At the SevenNet-l3i5+D3(BJ) (machine-learned potential) level, tetragonal BaCaAsF (space group P4/nmm) shows a lowest optical phonon at the zone centre (negative if imaginary) of 28.82 cm⁻¹.
According to GGA-PBEsol, monoclinic K3Lu3Se4S2 (space group C2/m) has a longitudinal speed of sound in a polycrystal of 3.762 km/s, a transverse speed of sound in a polycrystal of 2.179 km/s and an elastic Debye temperature of 242.0 K.
According to PET-OMat-S (machine-learned potential), NaGeO6I (space group P312) (-3% biaxial strain in the (0001) plane) has an energy relative to the unstrained cell of 22.85 meV/atom and a mean in-plane stress, positive in tension of -9.559 GPa.
At the GGA-PBEsol level, cubic ZnCu3 (space group Fm-3m) shows a formation energy of -0.05 eV per atom. Experimentally, ZnCu3 (phase not stated) has a formation enthalpy of -30.1 kJ/mol (298 K).
According to GGA-PBEsol, monoclinic Ag2CdSnTe3Se (space group Cm) has a formation energy of -0.18 eV per atom.
According to GGA-PBEsol, trigonal Hg6SeTe5 (space group P3m1) has a lowest optical phonon at the zone centre (negative if imaginary) of 14.99 cm⁻¹, a mean lattice thermal conductivity at 300 K of 0.926 W/(m K), a lattice thermal conductivity across the c axis at 300 K of 0.893 W/(m K) and a mean lattice thermal conductivity at 300 K with a single isotope of each element of 0.927 W/(m K).
At the GAM level, CaC2-type BaO2 shows a volume of 17.4 Å³ per atom. Experiment gives it a volume of 16.33 Å³/atom (diffraction).
According to r²SCAN, GaAl3As3Sb (space group Cm) has a hole mass (harmonic mean over directions) of 0.216 m_e.
According to PET-OMat-S+D3(BJ) (machine-learned potential), Sc3BrCl2I6 (space group Cm) has a formation energy of -1.58 eV per atom.
According to PET-OMat-S (machine-learned potential), tetragonal Co5Li (space group P4/mmm) has an elastic constant C44 of 80.20 GPa, a Poisson's ratio (Hill average) of 0.265, a longitudinal speed of sound in a polycrystal of 5.005 km/s, a transverse speed of sound in a polycrystal of 2.829 km/s and an elastic Debye temperature of 417.5 K.
According to GGA-PBEsol, orthorhombic LaOsSi3 (space group Fmm2) has a volume of 17.9 Å³ per atom.
According to GGA-PBEsol, monoclinic NbVB8 (space group C2/m) (at p = 12 GPa) has a lowest optical phonon at the zone centre (negative if imaginary) of 244.3 cm⁻¹.
At the HSE level, tetragonal ordered Ba0.5Sr0.5SnN2 (space group I-4) (uniaxial strain ∥ [110]: +1%, transverse dimensions constant) shows a computed smallest direct gap of 2.209 eV.
According to r²SCAN, monoclinic ordered Ba0.2Sr0.4Ca0.4O (space group C2/m) has a highest zone-centre vibration of the computed cell of 449.5 cm⁻¹ and an energy of mixing from BaSr4O5 and BaCa4O5 in the C2/m structure of 14.88 meV/atom.
At the HSE level, rhombohedral Pb3SnS2Se2 (space group R-3m) shows a volume of 27.4 Å³ per atom.
According to PBE0, Cs2K2OAt2 (space group I4/mmm) (on the lattice of Cs2Rb2OAt2) has a computed smallest direct gap of 2.866 eV.